Calculated properties

- ordered In0.75Ga0.25As (space group R3m, No. 160), keeping the In3GaP4 lattice: PBEsol (remark: doubtful: the gap is so narrow that the bands may be crossed or inverted) calculated smallest direct gap 0.077 eV [observed: unstrained In0.75Ga0.25As (alloy, F-43m): band gap 0.57 eV (13 K, photoluminescence)]
- ordered Mg0.5Zn0.5In2O4 (space group F-43m, No. 216): HSE06@PBE calculated smallest direct gap 2.973 eV
- NaFeN (space group P63mc, No. 186): PBEsol calculated smallest direct gap 0.593 eV
- ordered Ga0.75Al0.25N (space group P3m1, No. 156), (10-10)-plane biaxial strain: +1%: r2SCAN+rVV10 calculated smallest direct gap 2.622 eV [observed: Ga0.75Al0.25N (alloy, P63mc): band gap 3.95 eV (film, 106 nm, 300 K, spectroscopic ellipsometry)]